With DFT (r2SCAN), we obtain for intermetallic TiRhPtAl in I-4m2 a C11 of 283 GPa, a C12 of 188 GPa, a C13 of 167 GPa, a C33 of 323 GPa, a C44 of 89.6 GPa and a C66 of 172 GPa.
With DFT (r2SCAN), we obtain for rutile TiO2 in P42/mnm a C11 of 291 GPa, a C12 of 198 GPa, a C13 of 165 GPa, a C33 of 517 GPa, a C44 of 128 GPa and a C66 of 237 GPa. When TiO2 (P42/mnm) is measured, the C11 is 268 GPa (single crystal, 300 K), the C12 is 177.96 GPa (rutile, single crystal, 298 K), the C13 is 149.6 GPa (rutile, single crystal, 298 K, adiabatic), the C33 is 483.95 GPa (rutile, single crystal, 298 K), the C44 is 124 GPa and the C66 is 194 GPa (rutile, single crystal, 293 K).
Calculations on Cu4Te5O12Cl4 in P4/n with DFT (r2SCAN) yield a C16 of -0.1 GPa.
With r²SCAN+U, we obtain for the bismuth iron gallium oxide Bi2FeGaO6 in P1 a C11 of 133 GPa, a C12 of 57.6 GPa, a C13 of 72.6 GPa, a C22 of 141 GPa, a C23 of 61.2 GPa and a C33 of 139 GPa.
Calculations on GaSr2GeAs in P21/m with r²SCAN+rVV10 yield a C46 of -2.9 GPa.
Calculations on intermetallic La2Pd4Ga3Sn in P-4m2 with DFT (r2SCAN) yield a C11 of 155 GPa, a C12 of 55.4 GPa, a C13 of 100 GPa, a C33 of 130 GPa, a C44 of 21.5 GPa and a C66 of 11.7 GPa.
Calculations on GaPO4 in P21 with DFT (r2SCAN) yield a C11 of 46.0 GPa, a C12 of -4.9 GPa, a C13 of 13.4 GPa, a C22 of 56.0 GPa, a C23 of 18.7 GPa and a C33 of 59.4 GPa.
With DFT (r2SCAN), we obtain for Ag2SrSiSe2S2 in C2 a C46 of -0.2 GPa.